DFT results

Cs2AuSbCl6 (space group Fm-3m), on the lattice of Cs2AgSbCl6 by PBEsol (remark: doubtful: the gap is so narrow that the bands may be crossed or inverted) => computed lowest direct bandgap 1.381 eV
zinc blende ZnSe by PBE => V/N 23.5 A^3/atom; vs experiment: volume 22.76 Å³/atom (diffraction)
LiBeAs (space group P4/nmm, tetragonal) by PET-OMAD-S (machine-learned potential) => Voigt–Reuss–Hill shear modulus 35.60 GPa, VRH Young's modulus 87.48 GPa, C11 142.2 GPa, C12 18.67 GPa, C13 18.53 GPa, C33 95.57 GPa
AlB2-type MgB2, -1.5% uniaxial strain along [11-20], other dimensions held by r2SCAN => electron-phonon resistivity at 300 K 6.3 μΩ-cm; vs experiment: unstrained MgB2 (AlB2 type, P6/mmm): resistivity 8 μΩ cm (273 K)
NiAs-type NiSb, at 20 GPa by PBEsol => electron-phonon resistivity at 300 K 5.7 μΩ-cm
wurtzite BP (space group P63mc) by RPBE => V/N 12.0 A^3/atom; vs experiment: BP (F-43m): volume 11.68 Å³/atom (diffraction)
zinc blende AlAs (space group F-43m, cubic), -0.75% biaxial strain in the (001) plane by HSE06 => computed lowest direct bandgap 2.950 eV; vs experiment: unstrained AlAs (zincblende, F-43m): smallest direct gap 3.02 eV (300 K)
SrAs (space group P-62m, hexagonal), on the lattice of SrP by LDA => computed electronic band gap 0.00 eV
Hf2VB6 (space group R-3m) by TPSS (remark: doubtful: it includes the strain energy of another functional's geometry) => ΔEf -0.91 eV per atom
TiWC (space group P3m1, trigonal) by PET-OMat-S (machine-learned potential) (remark: without LO-TO splitting) => ω_max(Γ) 672 cm⁻¹
Li2Zn2AsP (space group P-4m2, tetragonal), 1 + 1 superlattice by PET-MAD-S 1.6+D3(BJ) (machine-learned potential) => V/N 15.9 A^3/atom
RuWMo2 (space group Fm-3m, cubic) by r2SCAN (remark: without LO-TO splitting) => ω_max(Γ) 183 cm⁻¹
hcp Re (space group P63/mmc) by AM05 => DOS within ~0.2 eV of EF 0.774 states/eV per atom
AlBPSb (space group P3m1) by PBEsol (remark: doubtful) => static k value 11.7
Hf3WAl2C2 (space group P3m1), on the lattice of Ti3WAl2C2 by PBEsol => DOS within ~0.2 eV of EF 0.345 states/eV per atom
Ga-I, +1% uniaxial strain along [100] by r2SCAN => DOS within ~0.2 eV of EF 0.172 states/eV per atom, Fermi velocity averaged over the Fermi surface 8.169 10⁵ m/s, direction-averaged Drude plasma frequency 5.754 eV, bulk resistivity × MFP, directional mean 18.80 10⁻¹⁶ Ω m², uniaxial stress σ (positive in tension) 0.444 GPa
Ti2MoAl5 (space group P4/mmm, tetragonal) by PBEsol => K0 129 GPa
BeTe (space group F-43m), +0.5% uniaxial strain along [111] by PBEsol => V/N 22.1 A^3/atom
hcp Ag (space group P63/mmc, hexagonal), +1% biaxial strain in the (0001) plane, other dimensions held by PBEsol => resistivity–mean free path product in the basal plane 8.105 10⁻¹⁶ Ω m², c-axis resistivity–mean free path product 8.768 10⁻¹⁶ Ω m², average in-plane normal stress (+ tensile, − compressive) 2.488 GPa
alpha-Cr by PBE => K0 259 GPa; vs experiment: bulk modulus 160.2 GPa
fluorite-type HgF2, at 6 GPa by TPSS => harmonic mean of the directional hole effective masses 2.244 m₀
InAlO3 (space group R3m), -1.2% biaxial strain in the (0001) plane by PBEsol => strain component in the direction normal to (0001) 0.973 %
α-ThSi2-type LaSi2 (space group I41/amd), on the lattice of SrSi2 by r2SCAN => frequency of the lowest Γ-point optical mode (negative values denote imaginary frequencies) 97.68 cm⁻¹
cubic GaP by r2SCAN => V/N 20.6 A^3/atom; vs experiment: volume 20.24 Å³/atom (diffraction)
La3YS4 (space group Pm-3m, cubic) by PET-OMAD-S (machine-learned potential) => ΔEf -2.06 eV per atom
B3N2P (space group I-4m2, tetragonal) by GLLB-SC (remark: doubtful) => harmonic mean of the directional hole effective masses 0.429 m₀
B2 KCl (space group Pm-3m, cubic) by PBE => V/N 28.1 A^3/atom; vs experiment: KCl (Fm-3m): volume 31.08 Å³/atom (298 K, diffraction)
ZB InP, +2.4% uniaxial strain along [111], other dimensions held by PBEsol => computed electronic band gap 0.37 eV; vs experiment: unstrained InP (zinc blende, F-43m): band gap 1.34 eV (300 K)
TaMo3 (space group P4/mmm, tetragonal) by PBEsol => V/N 15.8 A^3/atom
zinc blende ZnS (space group F-43m, cubic), +0.8% biaxial strain in the (001) plane by PBEsol => V/N 19.3 A^3/atom; vs experiment: unstrained ZnS (F-43m): volume 20.51 Å³/atom (diffraction)
Ga2AlN3 (space group P-3m1, trigonal) by PBEsol => Voigt–Reuss–Hill shear modulus 169.9 GPa, VRH Young's modulus 413.5 GPa, C11 520.4 GPa, C12 127.0 GPa, C13 82.97 GPa
RuCu (space group P-6m2, hexagonal) by r2SCAN => phonon-limited in-plane resistivity ρab at room temperature 15.09 μΩ-cm, phonon-induced electrical resistivity in the c direction at room temperature 20.80 μΩ-cm, λep 0.730, mean free path of electrons at room temperature 3.441 nm